| Formula | Symmetry | Case | Functional | Cell volume per atom [Å³ per atom] | experiment |
|---|---|---|---|---|---|
| BaRuO4 | I41/amd, #141 | - | PBEsol | 18 | - |
| Tl2MnSiS4 | I-42m, #121 | - | SevenNet-l3i5 (machine-learned potential) | 25 | - |
| Po3Bi2 | R-3m, #166 | - | PET-MAD-S 1.6+D3(BJ) (machine-learned potential) | 36 | - |
| TiCo4Cu | F-43m, #216 | - | PBEsol | 11 | - |
| In3Ga2N5 | I-4m2, #119 | - | SevenNet-l3i5 (machine-learned potential) | 14 | - |
| Ge4STe3 | R3m, #160 | +1% biaxial strain in the (0001) plane | SevenNet-0 (machine-learned potential) | 28 | - |
| cubic Laves phase NbCo2 | - | - | r²SCAN | 12 | volume = 12.95 Å³/atom (diffraction) |
| MnCoB2 | Pmc21 | at 2 GPa | PET-OMat-S (machine-learned potential) | 8 | - |
| LuGaO3 | C2/m, #12 | - | PBEsol | 12 | - |
| TiMoReS6 | Cm, #8 | +1.2% uniaxial strain along [100] | rev-vdW-DF2 | 18 | - |
| pyrochlore gadolinium stannate | - | - | SevenNet-l3i5 (machine-learned potential) | 13 | - |
| MnCo2Pb | Fm-3m, #225 | +0.75% uniaxial strain along [001] | PBEsol | 14 | - |
| Bi2TeO6 | Aea2, #41 | -1.5% biaxial strain in the (001) plane | PBEsol | 13 | - |
| Ta5CoRu5Pt | Imm2 | - | r²SCAN | 15 | - |
| Hg3ZnSe3Te | Pm, #6 | - | MACE-MPA-0 (machine-learned potential) | 31 | - |
| FeCuSi | Cmcm, #63 | - | r²SCAN | 12 | - |
| Ti5MoFe6 | Immm | +3.6% uniaxial strain along [100] | EAM (force field) | 14 | - |
| HfZr3S3Se5 | Cm, #8 | - | rev-vdW-DF2 | 24 | - |
| PtMoO4 | P2/c, #13 | - | PBEsol | 11 | - |
| Pd2NiSn4 | C2/m | - | optPBE-vdW | 21 | - |
| CH3F | P21/c, #14 | - | rVV10 | 9 | - |
| Cs2Zn2SbP | P-6m2, #187 | - | r²SCAN | 33 | - |
| ilmenite-type zinc metatitanate | - | R-3 order with 25% unlike pairs | rigid-ion Morse (force field) | 10 | - |
| Be3HgTe4 | P-43m, #215 | - | PBEsol | 25 | - |
| CaMg2P2 | I4/mmm | - | PBEsol | 21 | - |
| Ga5Al3Te3Se5 | P3m1, #156 | at 2 GPa | SevenNet-l3i5+D3(BJ) (machine-learned potential) | 26 | - |
| MgHgSe2 | C2/m | - | PET-OMat-S (machine-learned potential) | 23 | - |
| BaSc2Se4O12 | P-1 | - | MACE-MPA-0 (machine-learned potential) | 17 | - |
| Rb2TeCl4Br2 | I4/mmm, #139 | - | HSE06 | 33 | - |
| Cr3WTi2C6 | C2/m, #12 | -4.5% uniaxial strain along [010] | PET-OMat-S (machine-learned potential) | 9 | - |
| SrPbMo2O8 | I-4 | -1.6% uniaxial strain along [001] | HSE06 | 15 | - |
| WMo2S2Se2Te2 | P3m1, #156 | - | PET-OMat-S+D3(BJ) (machine-learned potential) | 21 | - |